DFT results

We ran DFT (r2SCAN) on Zn2Al2Se5 (P-3m1) and found that its electron effective mass is 0.31 mₑ. When Pb2CGe (I-42d) is calculated with hybrid DFT (HSE06), the calculated energy band gap is 0.00 eV. When Ca3SrTaNbO9 (P3m1) is calculated with DFT (r2SCAN) (remark: doubtful), the m_h* (harmonic average over directions) is 1.915 mₑ. We ran HSE06+D3(BJ) on ZrSnPtTe6 (Cm) and found that its N(E) within ~0.2 eV of E_F is 0.119 states/eV per atom. When CdAuSn (F-43m) (on the lattice of AgAuSn) is calculated with SevenNet-0 (machine-learned potential) (remark: without LO-TO splitting), the ω_max(Γ) is 107 cm^-1. When Ni4AuSn3 (P4/mmm) is calculated with r2SCAN+rVV10, the ΔH_f is -0.03 eV/atom. We ran PBEsol+DMFT on V2CN (Amm2) and found that its largest screened d-shell local moment in the paramagnetic phase is 0.128 μ_B, its maximum instantaneous local moment of a d shell is 1.716 μ_B and its ratio of the quasiparticle effective mass to the band mass is 1.186. When CsTlO2 (R-3m) (-2.25% (0001) biaxial strain, out-of-plane dimension fixed) is calculated with r2SCAN+D3(BJ)-ATM, the ε_s is 14.3. When SrVAsO6 (P312) is calculated with PET-OMat-S (machine-learned potential), the minimum optical phonon frequency ω_min at the Γ point (imaginary modes negative) is 85.25 cm^-1. We ran GW (G₀W₀@r2SCAN) on InTe (C2/m) and found that its calculated energy band gap is 1.13 eV. In the lab, InTe (I4/mcm) shows a band gap of 0.22 eV (polycrystal, optical absorption). When hexagonal-diamond Ge (+2.4% (11-20) biaxial strain, out-of-plane dimension fixed) is calculated with SevenNet-l3i5 (machine-learned potential) (remark: without LO-TO splitting), the ω_max(Γ) is 216 cm^-1. In experiments on unstrained Ge (4-layer polytype, P63/mmc), the highest zone-centre phonon is 299 cm⁻¹ (powder, Raman). When MgHgTe2 (I-42d) (at 1 GPa) is calculated with DD-RSH-CAM, the calculated energy band gap is 1.84 eV. When Mg3HgS3Te (Pmm2) is calculated with DFT (r2SCAN), the electron effective mass is 0.22 mₑ. When HfAlS (P4/nmm) (constrained to the HfGaS lattice) is calculated with LDA+SOC, the N(E) within ~0.2 eV of E_F is 0.356 states/eV per atom. We ran DFT-PBEsol on CsAgS (P4/nmm) (remark: without LO-TO splitting) and found that its ω_max(Γ) is 221 cm^-1. We ran DFT-PBEsol on Ge3Si (P-4m2) (uniaxial strain ε = -1.5% along [001]) and found that its strain energy E_s is 1.524 meV per atom and its uniaxial normal stress (compression negative) is -1.458 GPa.